1. ordered Hf<sub>0.5</sub>Ti<sub>0.5</sub>Pd<sub>2</sub>O<sub>6</sub> (space group C2/m): SG4 atomic volume 10.6 Å^3/atom
2. Co<sub>2</sub>Ag<sub>2</sub>Cu, (001) surface slab, about 11 Å thick (on the ordered crystal's own axes): hybrid DFT (HSE06) electron work function 4.09 eV
3. AuSb<sub>2</sub>S<sub>2</sub> (space group P2<sub>1</sub>/m), free-standing 2D crystal, 1 layer: MS-B86bl electron work function 5.27 eV
4. L12 AgCu<sub>3</sub>(1 1 1) surface (space group Pm-3m), 6.4 Å film: TM (remark: doubtful: the k-mesh, or the interpolation on it, may be too coarse) density of states N(E) averaged over approximately E<sub>F</sub> ± 0.2 eV 0.587 states/eV per atom
5. RaAgPoF (space group P4/nmm), (100) surface, 9.4 Å film: DFT (PBEsol) surface energy σ 0.33 J/m2
6. TiNiGe (space group P31m), neutral germanium monovacancy (V<sub>Ge</sub>) (next to 6 Ni and 3 Ti), 27-atom cell, from the pure elements: DFT (PBEsol) ΔE<sub>f</sub> 2.45 eV
7. Mg4CdTe5 (space group R3m): DFT (PBEsol) conduction-band effective mass 0.14 m₀
8. Y<sub>3</sub>PtIn<sub>3</sub>Sn<sub>2</sub>(10-10) surface (space group P-62m), 6.5 Å film: MACE-MPA-0 (machine-learned potential) surface energy σ 0.78 J/m2
9. 1T-NbTe<sub>2</sub>: rev-vdW-DF2 atomic volume 26.5 Å^3/atom [observed: NbTe2 (C2/m): volume 26.20 Å³/atom (diffraction)]
10. TiRhSi, (100) film, about 12 Å thick: hybrid DFT (HSE06) density of states N(E) averaged over approximately E<sub>F</sub> ± 0.2 eV 0.450 states/eV per atom
11. K2CdGeSeS3 (space group Cm): hybrid DFT (HSE06) atomic volume 26.1 Å^3/atom
12. NbMoPt<sub>4</sub>(1 1 0) surface (space group Pmmm), 4.5 Å film: WC (remark: doubtful: it includes the strain energy of another functional's geometry) surface energy σ 2.27 J/m2
13. Cd<sub>2</sub>HgSeTe<sub>2</sub> (space group Cmc2<sub>1</sub>): DFT (r2SCAN) formation energy -0.48 eV/atom
14. Zr<sub>2</sub>Ru<sub>3</sub>PdSi<sub>3</sub>(0 1 0) surface (space group Amm2), 16.3 Å film: DFT (r2SCAN) calculated E<sub>g</sub> 0.00 eV
15. Mg<sub>2</sub>CdHf<sub>3</sub>N<sub>6</sub> (space group P31m): N12-SX (remark: doubtful: it includes the strain energy of another functional's geometry) alloy formation enthalpy from the P3m1 parent compounds MgHfN<sub>2</sub> and CdHfN<sub>2</sub> -2.381 meV per atom
16. ZrCr6P4 (space group P-6m2): DFT (PBEsol) density of states N(E) averaged over approximately E<sub>F</sub> ± 0.4 eV 1.100 states/eV per atom
17. Hf<sub>2</sub>CoGe<sub>2</sub> (space group P4/mbm): hybrid DFT (HSE06) calculated E<sub>g</sub> 0.00 eV
18. CsScCdBr6 (space group P312), (11-20) surface, 14.0 Å film: hybrid DFT (HSE06) electron affinity (EA) 3.51 eV
19. Hf<sub>4</sub>C<sub>2</sub>SbTe (space group P-6m2), molybdenum atom occupying an antimony lattice site (Mo<sub>Sb</sub>), 1 in 4: DFT (r2SCAN) unit-cell edge length a 3.435 Å, lattice constant c 13.59 Å, average distance from the impurity site to the 6 nearest atoms 2.797 Å, ΔV<sub>atom</sub>/V<sub>atom</sub> -0.477 %
20. LaPdBi2 (space group C2/m), neutral Pd vacancy, 32-atom cell, from the pure elements: WC (remark: doubtful: it includes the strain energy of another functional's geometry) ΔE<sub>f</sub> 0.80 eV
21. 6H-BaFeO3 (space group P63/mmc), Co substituting for Fe (site 2 of 2), 1 in 6: PBEsol+SOC density of states N(E) averaged over approximately E<sub>F</sub> ± 0.4 eV 0.280 states/eV per atom, net spin magnetisation per cell 18.98 μ_B, largest atomic spin magnetic moment 3.569 μ_B, largest orbital moment magnitude on any atom 0.062 μ_B
22. RbHS (space group R3m), neutral rubidium interstitial (Rb<sub>i</sub>), 36-atom cell: DFT (PBEsol) (remark: doubtful: the moment doesn't fit the electron count, so bands are partly filled on this k-mesh) net spin magnetisation per cell 0.750 μ_B, largest atomic spin magnetic moment 0.061 μ_B
23. YRh<sub>2</sub>Zn<sub>2</sub>(1 0 0) surface (space group P4/mbm), 14.4 Å film: HSE12 calculated E<sub>g</sub> 0.00 eV
24. Ir<sub>2</sub>CoAl<sub>4</sub>(0001) surface (space group R-3m), 6.6 Å film: hybrid DFT (HSE06) density of states N(E) averaged over approximately E<sub>F</sub> ± 0.2 eV 0.461 states/eV per atom